At the r2SCAN level, Sr2AlNbO6 in Fm-3m shows an atomic volume of 12 A^3/atom.
According to r2SCAN, MgAl4As4 in P-3m1 has an atomic volume of 22 A^3/atom.
According to r2SCAN, Tb3Cu4Si4 in Immm has an atomic volume of 17 A^3/atom. Experiment gives it a volume of 16.72 Å³/atom (diffraction).
At the r2SCAN level, lutetium tantalate (LuTaO4) in I41/a shows an atomic volume of 12 A^3/atom. As measured, LuTaO4 (P2/c) has a volume of 11.92 Å³/atom (diffraction).
At the r2SCAN level, Ca2Pd3Ge in R-3m shows an atomic volume of 19 A^3/atom.
According to r2SCAN, BaPr3Ni4 in P21/m has an atomic volume of 24 A^3/atom.
According to r²SCAN+rVV10, PtIrCl8 in C222 has an atomic volume of 24 A^3/atom.
According to PBEsol, La3Ni2Cu2Zn4 in Immm has an atomic volume of 18 A^3/atom.
At the HSE06+D3 level, Tl3SbTeS2 in P212121 shows an atomic volume of 29 A^3/atom.
According to r2SCAN, ThRhSbN in P4/nmm has an atomic volume of 20 A^3/atom.
According to r²SCAN+rVV10, vacancy-ordered double perovskite Rb2HfI6 has an atomic volume of 42 A^3/atom.
At the optB86b-vdW level, LiSbTeO6 in R3 shows an atomic volume of 11 A^3/atom.
According to PBE, BaLa4InN4 in Cmmm has an atomic volume of 23 A^3/atom.
According to r²SCAN+rVV10, TlInCl4 in I-42m has an atomic volume of 32 A^3/atom.
At the HSE06+D3 level, RbLiO in P4/nmm shows an atomic volume of 14 A^3/atom. Measurements on RbLiO (Pnma) find a volume of 17.11 Å³/atom (diffraction).
At the r²SCAN+rVV10 level, CsInZr2O6 in P-31m shows an atomic volume of 19 A^3/atom.